## GeSiO₄ in Cmmm
GW (G₀W₀@LDA) results
theoretical smallest direct gap: 5.502 eV

## Al₂B₄N₅P in Amm2
HSE06@PBE results
theoretical smallest direct gap: 1.742 eV

## β-Si3N4 in P63/m, -2% biaxial strain in the (10-10) plane
HSE06@PBE results
theoretical smallest direct gap: 6.308 eV
experiment: unstrained Si3N4 (cubic spinel, Fd-3m): band gap = 4.8 eV (powder, soft X-ray absorption and emission spectroscopy)

## GeSi₂N₄ in P2₁/m
PBE+D3(BJ) results
theoretical smallest direct gap: 3.863 eV

## Na2InScO4 in P-3m1
PBE results
theoretical smallest direct gap: 1.254 eV

## Ga₃AlB₂N₆ in Cm, external pressure of 12 GPa
HSE06@PBE results
theoretical smallest direct gap: 4.447 eV

## In₂SeS in P-3m1, -3% isotropic strain within the (0001) plane
HSE06 results
theoretical smallest direct gap: 1.768 eV

## gallium scandium chloride GaScCl₆ in R3
GW (G₀W₀@PBE) results
theoretical smallest direct gap: 5.850 eV

## LaScSi₂O₇ in C2, using the LaLuSi₂O₇ cell parameters
revPBE results
theoretical smallest direct gap: 4.621 eV

## LaLuO3 in P3m1
LDA results
theoretical smallest direct gap: 4.313 eV
experiment: LaLuO3 (perovskite, Pnma): optical gap = 5.6 eV

## Hf₃Zr₂S₃Se₇ in P3m1
HSE06@PBE results
theoretical smallest direct gap: 1.942 eV

## barium chloride BaCl₂ in P-3m1
GW (G₀W₀@PBE) results
theoretical smallest direct gap: 7.256 eV

## Cs2GeSnCl6 in P4/mmm
HSE06@PBE results
theoretical smallest direct gap: 0.777 eV

## rutile GeO2 in P42/mnm, +1.5% biaxial strain in the (110) plane
SCAN results
theoretical smallest direct gap: 1.345 eV
experiment: unstrained GeO2 (rutile, P42/mnm): band gap = 4.6 eV (single crystal, spectroscopic ellipsometry)

## Li2GeO3 in Cmc21
HSE06@PBE results
theoretical smallest direct gap: 5.593 eV
experiment: optical gap = 6.0 eV

## gallium aluminum oxide Ga₃AlO₆ in R3, +2% isotropic strain within the (0001) plane
LAK results
theoretical smallest direct gap: 3.741 eV
experiment: Al0.5Ga1.5O3 (alloy, monoclinic beta, C2/m): band gap = 5.15 eV (film, XPS energy loss onset)

## indium aluminum phosphide In₃AlP₄ in Pm, using the In₃AlAs₄ cell parameters
PBEsol results
theoretical smallest direct gap: 0.485 eV
experiment: In3AlP4 (alloy, P63mc): band gap = 2.05 eV (nanostructure, 300 K, cathodoluminescence)

## AgInAsCl in I2₁2₁2₁, +1% isotropic strain within the (001) plane
PW91 results
theoretical smallest direct gap: 0.429 eV

## SiGe₃C₄ in P-43m, +3% biaxial strain in (111), no Poisson relaxation
GFN1-xTB (tight binding) results
theoretical smallest direct gap: 2.773 eV

## CsBrF₆ in R-3
PBE0@PBE results
theoretical smallest direct gap: 6.098 eV

## Ge₂SSe₃ in C2, +2% isotropic strain within the (100) plane
GW (G₀W₀@PBE) results
theoretical smallest direct gap: 2.809 eV

## trigonal Se, +3% strain along the [11-20] axis, no transverse cell relaxation
PBE+D3 results
theoretical smallest direct gap: 0.536 eV
experiment: unstrained Se (P3221): smallest direct gap = 1.95 eV (at an unstated temperature)

## AgNO3 in R3m
r2SCAN0 results
theoretical smallest direct gap: 5.019 eV

## magnesium zinc oxide MgZnO₂ in P-6m2, +1.6% strain along the [0001] axis, no transverse cell relaxation
r2SCAN results
theoretical smallest direct gap: 2.481 eV
experiment: MgZnO2 (alloy, P63mc): band gap = 4.5 eV (film)